First-principles data

Q: What does DD-RSH-CAM give for C<sub>4</sub>H<sub>10</sub>N<sub>2</sub>O<sub>4</sub> [P2<sub>1</sub>2<sub>1</sub>2<sub>1</sub>]?
A: The calculated direct gap E<sub>g</sub>,dir is 9.787 eV.
When C4H10N2O4 (P212121) is measured, the optical gap is 5.1 eV (single crystal, UV-vis absorbance and diffuse reflectance edge).

Task: estimate the DFT (r2SCAN) result for C<sub>4</sub>H<sub>6</sub>N<sub>2</sub>Se<sub>2</sub>Ge [Pmmn].
Answer: calculated band-gap energy 3.58 eV

Q: What does hybrid DFT (HSE06) give for Rb3KIn4Bi4H4 [R3m]?
A: The V/N is 32.1 Å³ per atom.

Q: What does hybrid DFT (HSE06) give for YScTl<sub>2</sub>Se<sub>4</sub> [P2/m]?
A: The bulk modulus B is 44 GPa.